Formula & Symmetry & Case & Functional & Remark & Result & observed \\
\hline
Cs$_{2}$MnBr$_{6}$ & - & film with its surfaces parallel to the (111) planes, slab thickness of about 12 Å, indexed in the ordered cell, Cs atoms nearest the surface replaced with K & LDA & - & largest spin moment on one atom 2.853 μB & - \\
1T-palladium ditelluride & - & Sb-for-Pd substitution, 1 of 9 replaced & SevenNet-l3i5 (machine-learned potential) & - & substitution energy 1.2 eV & - \\
CuZnGaSe$_{3}$ & #8 & (0 1 0) surface, t$_{film}$ = 4.0 Å & MS1 & - & theoretical band gap 1.8 eV & - \\
HfZr$_{2}$NbZn$_{8}$ & #8 & neutral missing Zn atom (site 3 of 4), 36-atom simulation cell & HSE & - & density of states within about 0.4 eV of the Fermi level 0.723 states/eV per atom & - \\
europium (Eu) & #194 & - & HSE & - & theoretical band gap 0.0 eV & Eu (phase not stated): band gap 0 eV (metallic, no gap) \\
InSbO$_{3}$ & #148 & 2D slab, 1-layer slab & r2SCAN+D3(BJ) & - & electron effective mass 0.75 electron masses & - \\
Ag$_{4}$Pd$_{2}$InSb & #71 & - & r2SCAN+SOC & doubtful: it includes the strain energy of another functional's geometry & energy of mixing from Ag6InSb and Pd6InSb in the I4/mmm structure -31.77 meV/atom & - \\
GeSeTe & #25 & 2D slab, 1-layer slab & rVV10 & - & theoretical band gap 0.0 eV & - \\
CrGeO$_{4}$ & #109 & - & LDA & - & volume 9 Å³ per atom & - \\
L12 TiIr$_{3}$ & - & (1 1 1) surface, t$_{film}$ = 8.9 Å & r²SCAN & - & work function 5.0 eV & - \\
ZrNbSe$_{4}$ & - & Bi-for-Zr substitution in a sheet, 1 of 6 replaced & r²SCAN & - & substitution energy 4.0 eV & - \\
Sr4Ni4Sn2SiGe5 & Cm & - & r²SCAN & - & theoretical band gap 0.0 eV & - \\
AgF2 & Immm & - & r2SCAN+D3(BJ) & - & theoretical band gap 0.0 eV & AgF2 (alpha-AgF2, Pbca): band gap 2.2 eV (ceramic, spectroscopic ellipsometry) \\
Fe$_{2}$PdNi$_{6}$ & #12 & (0 0 1) surface, t$_{film}$ = 7.1 Å & GGA-PBEsol & - & mean distance to the nearest neighbour 2.395 Å; distance between the film's outermost nuclei 6.130 Å; shortest distance between two atoms 2.346 Å & - \\
MgCd$_{2}$ZnS$_{4}$ & #160 & - & BLYP & doubtful: it includes the strain energy of another functional's geometry & formation energy -0.9 eV per atom & - \\
BaPdGe$_{3}$ & #107 & - & r2SCAN+SOC & - & density of states within about 0.2 eV of the Fermi level 0.363 states/eV per atom & - \\
Zr$_{3}$WN$_{6}$ & #36 & - & r²SCAN & - & lattice constant a 8.592 Å; lattice constant b 10.93 Å; lattice constant c 5.321 Å & - \\
ScAu2Zn & Fm-3m & - & SG4 & - & density of states within about 0.4 eV of the Fermi level 0.462 states/eV per atom & - \\
Sc$_{5}$Co$_{4}$Cu & #123 & (1 1 0) surface, t$_{film}$ = 8.7 Å & r2SCAN+rVV10 & - & density of states within about 0.2 eV of the Fermi level 0.833 states/eV per atom & - \\
Ti$_{8}$CoIr$_{7}$Rh$_{8}$ & #3 & - & HSE & - & density of states within about 0.4 eV of the Fermi level 0.443 states/eV per atom & - \\
Zn$_{3}$SSe$_{2}$ & #9 & (0 1 0) surface, t$_{film}$ = 17.6 Å & r2SCAN+D3(BJ)+SOC & - & ionization energy 6.0 eV & - \\
Sc4ZnPt7 & Imm2 & middle pair & GGA-PBEsol & - & density of states within about 0.4 eV of the Fermi level 0.319 states/eV per atom & - \\
Ba$_{2}$CaNbO$_{6}$ & #12 & - & MACE-MPA-0 (machine-learned potential) & - & volume 16 Å³ per atom & - \\
CaMgAuIn & C2/m & (110) surface, 12.4 Å film & HSE & - & work function 3.8 eV & - \\